Simulation summary

Al2 N3 Y1 [Imm2, #44] by HSE06 => atomic volume 12.5 Å^3/atom
Al1 B1 N2 [P-4m2, #115] by TPSS => atomic volume 8.1 Å^3/atom
alpha-quartz SiO2, under biaxial strain of -1% in the (0001) plane by PBEsol => atomic volume 12.6 Å^3/atom [lab value: unstrained SiO2 (P3221): volume 12.56 Å³/atom (diffraction)]
CaIrPd [Imma] by r2SCAN => atomic volume 18.2 Å^3/atom
Cs1 Li1 O2 Zn1 [I-4m2, #119] by PBEsol => atomic volume 14.8 Å^3/atom
In2 Zn1 Zr1 [I4/mmm, #139] by PET-OMat-S (machine-learned potential) => atomic volume 21.1 Å^3/atom
La1 Y3 [Pm-3m, #221] by PET-OMAD-S (machine-learned potential) => atomic volume 31.9 Å^3/atom
H2 Hf1 Se1 [R3m, #160], under biaxial strain of -0.75% in the (0001) plane by HSE06 => atomic volume 11.8 Å^3/atom
La4O4TeS [Cmmm], +1.6% biaxial strain in the (100) plane by r²SCAN+D4 => atomic volume 21.5 Å^3/atom
MnZn5 [Cmmm] by r2SCAN => atomic volume 13.9 Å^3/atom
Mo1 N1 [P63/mmc, #194] by r²SCAN+D3(BJ) => atomic volume 9.9 Å^3/atom [lab value: Mo1 N1 (P63mc): volume 10.01 Å³/atom (diffraction)]
ordered Hf0.5Zr0.5TaSi [Fmm2, #42] by PBEsol => atomic volume 16.9 Å^3/atom